DFT results

Within r2SCAN, Ca₂ZnNAs (P4/mmm) is found to have a unit cell dimension a of 4.868 angstrom and a lattice constant c of 3.900 angstrom.
Within r2SCAN, Ni substituting for Pd in L12 Pd3Sn (Pm-3m) (2.08% Ni) is found to have a unit cell dimension a of 3.997 angstrom, an average distance from the dopant site to its 12 nearest neighbors of 2.786 angstrom and a relative change in mean atomic volume of -0.262 %.
Within rVV10, Li substituting for In (Li_In) (site 1 of 2) in γ-indium monoselenide (R3m) (7.14% Li doping) is found to have a unit cell dimension a of 4.144 angstrom, a lattice constant c of 24.55 angstrom, an average distance from the dopant site to its 4 nearest neighbors of 2.663 angstrom and a relative change in mean atomic volume of -0.729 %.
GeSe (germanium selenide) (Amm2) was studied in r2SCAN+rVV10, where its unit cell dimension a equals 3.753 angstrom, its unit-cell edge length b equals 9.208 angstrom, its lattice constant c equals 8.293 angstrom, its calculated density equals 5.271 g/cm³, its ⟨dNN⟩ equals 2.528 angstrom and its mean Se–neighbor distance (3 nearest neighbors) equals 2.603 angstrom. As measured, GeSe (orthorhombic, Pnma) has a density of 5.52 g/cm³.
Within r2SCAN, Ba substituting for Y in 2H-YCuO2 (P63/mmc) (1 in 8) is found to have a unit cell dimension a of 3.596 angstrom, a lattice constant c of 11.37 angstrom, an average distance from the dopant site to its 6 nearest neighbors of 2.569 angstrom and a relative change in mean atomic volume of 3.927 %.
Fe substituting for Ta (Fe_Ta) in Hf₂TaS₄Se₂ (P3m1) (1-in-4 replacement) was studied in rVV10, where its unit cell dimension a equals 3.624 angstrom, its lattice constant c equals 17.87 angstrom, its average distance from the dopant site to its 6 nearest neighbors equals 2.486 angstrom and its relative change in mean atomic volume equals -0.636 %.
ZrTe2 (P63mc) was studied in r2SCAN+D3(BJ), where its unit cell dimension a equals 3.984 angstrom and its lattice constant c equals 13.75 angstrom.
orthorhombic tungsten phosphide was studied in r2SCAN, where its unit cell dimension a equals 5.733 angstrom, its unit-cell edge length b equals 3.266 angstrom and its lattice constant c equals 6.210 angstrom. Measurements on WP (Pnma) find a = 5.722, b = 3.243, c = 6.211 Å (MnP-type orthorhombic, 300 K, Pnma setting, powder X-ray diffraction, on the paper's own axes).
Al substituting for Si (Al_Si) in LiInSi₂O₆ pyroxene (1-in-8 replacement) was studied in PBEsol, where its unit cell dimension a equals 9.873 angstrom, its unit-cell edge length b equals 9.118 angstrom, its lattice constant c equals 5.455 angstrom, its average distance from the dopant site to its 4 nearest neighbors equals 1.750 angstrom and its relative change in mean atomic volume equals 1.380 %.
Mg₂TeCl₂ (R3̄m) was studied in r2SCAN+D3(BJ), where its unit cell dimension a equals 3.913 angstrom and its lattice constant c equals 27.15 angstrom.
Within r2SCAN, Bi substituting for Sb (6-fold site) in LaSb5O12 (R-3m) (1 in 10) is found to have a unit cell dimension a of 7.343 angstrom, a lattice constant c of 16.62 angstrom, an average distance from the dopant site to its 6 nearest neighbors of 2.089 angstrom and a relative change in mean atomic volume of 1.661 %.
intermetallic TiNbMo₆ (P4/mmm) was studied in r2SCAN, where its unit cell dimension a equals 4.477 angstrom and its lattice constant c equals 6.320 angstrom.